Computed values

In experiments on unstrained CsPbBr3 (Pnma), the volume is 39.83 Å³/atom (diffraction).
Q: What does r²SCAN give for CsPbBr3 (P4/mbm) (-3% uniaxial strain along [001])?
A: The mean atomic volume is 40.3 A^3/atom.

Task: estimate the SevenNet-l3i5 (machine-learned potential) result for LiRuS3 (R-3).
Answer: mean atomic volume 17.0 A^3/atom